## BaGaNbO5 (C2/c)
DFT-r2SCAN results
mass density: 5.449 g/cc
mean distance to the closest neighbouring atom: 1.978 Å
lattice constant a: 7.076 Å
cell length b: 9.463 Å
length of lattice vector c: 7.559 Å
cell angle beta (conventional cell): 113.8 °

## monoclinic Sr<sub>2</sub>InBiO<sub>6</sub> (C2/m)
DFT-PBEsol results
remark: doubtful
average high-frequency dielectric constant: 5.520
zero-frequency electronic refractive index (directional average): 2.350

## NaIn2I3 (Immm)
DFT-r2SCAN results
V/N: 39.8 Å^3/atom

## tetragonal Cu<sub>2</sub>Co<sub>2</sub>PtNi (P4/mmm), -1% biaxial strain in the (001) plane
EAM (force field) results
V/N: 11.8 Å^3/atom

## Y2InS (R-3m), on the lattice of Sc2InS
DFT-r2SCAN results
c-axis resistivity scaling figure of merit (ρ<sub>0λ</sub>): 18.20 10⁻¹⁶ Ω m²

## trigonal Ti<sub>6</sub>P (P-31m)
PET-OMAD-S (machine-learned potential) results
lowest ω<sub>opt</sub>(Γ) (< 0 if imaginary): 56.96 cm^-1

## cubic LiScNiSi (F-43m), +2.4% biaxial strain in the (001) plane
DFT-r2SCAN results
lowest ω<sub>opt</sub>(Γ) (< 0 if imaginary): 191.7 cm^-1

## trigonal MgZn<sub>2</sub>S<sub>3</sub> (P3m1)
DFT-PBEsol results
second-order elastic constant C<sub>13</sub>: 43.78 GPa
second-order elastic constant C<sub>33</sub>: 127.2 GPa
second-order elastic constant C<sub>44</sub>: 20.85 GPa
polycrystalline Poisson's ratio ν (Hill average): 0.333
v<sub>L</sub> (polycrystal): 5.558 km s⁻¹
transverse sound velocity v<sub>t</sub> of the polycrystalline aggregate: 2.784 km s⁻¹

## monoclinic YCo (P2<sub>1</sub>/m)
DFT-r2SCAN results
lattice constant a: 4.132 Å
cell length b: 3.866 Å
length of lattice vector c: 5.441 Å
mass density: 6.105 g/cc
mean distance to the closest neighbouring atom: 2.527 Å
average distance from Y to its 7 nearest neighbors: 2.958 Å

## tetragonal CsLiI<sub>2</sub> (P4/nmm), +3% uniaxial strain along [001], other dimensions held
DFT-r2SCAN results
lowest ω<sub>opt</sub>(Γ) (< 0 if imaginary): 21.57 cm^-1
average high-frequency dielectric constant: 2.967
zero-frequency electronic refractive index (directional average): 1.723
optical anisotropy Δn (n<sub>e</sub> − n<sub>o</sub>): -0.043

## Pt4CuAgGa2 (Cmmm)
DFT-PBEsol results
bulk elastic modulus: 211 GPa

## MoWAl4 (Cmmm)
DFT-r2SCAN results
theoretical electronic band gap: 0.00 eV

## TiMoSi2 (Pmn21)
DFT-HSE06 results
remark: doubtful: the average over energy may be far from the value at the Fermi level itself, and can even change the other way
N(E) within ~0.2 eV of E<sub>F</sub>: 0.186 states/eV per atom

## tetragonal Sr<sub>3</sub>CaRu<sub>4</sub>P<sub>4</sub> (I4mm)
DFT-r2SCAN results
mass density: 4.837 g/cc
mean distance to the closest neighbouring atom: 2.612 Å
lattice constant a: 5.674 Å
length of lattice vector c: 17.73 Å
average distance from Sr to its 8 nearest neighbors: 3.280 Å
average distance from Ca to its 8 nearest neighbors: 3.138 Å

## AlB2-type MgB2 (P6/mmm)
PET-OMAD-S (machine-learned potential) results
E<sub>f</sub>: -0.14 eV per atom
experimental value: formation enthalpy = -55.66 kJ/mol, or -0.1923 eV/atom (calorimetry)

## tetragonal In<sub>3</sub>P<sub>2</sub>Sb (I-4m2)
TM results
E<sub>f</sub>: -0.08 eV per atom

## tetragonal CdCuOS (P4/nmm)
DFT-PBEsol results
N(E) within ~0.2 eV of E<sub>F</sub>: 0.311 states/eV per atom
isotropic shear modulus μ (Hill approximation): 20.30 GPa
Hill Young's modulus E<sub>H</sub>: 55.53 GPa
second-order elastic constant C<sub>11</sub>: 193.4 GPa
second-order elastic constant C<sub>12</sub>: 100.5 GPa
second-order elastic constant C<sub>13</sub>: 32.27 GPa

## CuAuMnGeSe4 (I-4)
PBEsol+DMFT results
largest persistent d-electron local moment in the paramagnet: 4.483 μB
largest instantaneous d-electron local moment: 4.528 μB

## tetragonal Rb<sub>2</sub>GeF<sub>2</sub>Cl<sub>4</sub> (I4/mmm), on the lattice of Cs2GeF2Cl4
DD-RSH-CAM results
theoretical electronic band gap: 7.41 eV

## tetragonal MgFeO<sub>2</sub> (I4<sub>1</sub>/amd)
OFR2 results
N(E) within ~0.2 eV of E<sub>F</sub>: 0.370 states/eV per atom
near-E<sub>F</sub> spin polarization: -96.11 %
maximum spin magnetic moment on a single atom: 3.579 μB

## Sr2GeN2F2 (P-3m1)
DFT-PBEsol results
second-order elastic constant C<sub>33</sub>: 138.4 GPa
second-order elastic constant C<sub>44</sub>: 3.54 GPa
polycrystalline Poisson's ratio ν (Hill average): 0.405

## Al4AsSb3 (I-42m)
DFT-HSE06 results
m<sub>e</sub>*: 0.24 m₀

## orthorhombic Cu<sub>2</sub>CdVS<sub>2</sub>Se<sub>2</sub> (Fmm2)
DFT-PBEsol results
magnetization M: 0.12 μB/atom

## orthorhombic TiHfCN (Pmm2)
HISS results
theoretical electronic band gap: 0.00 eV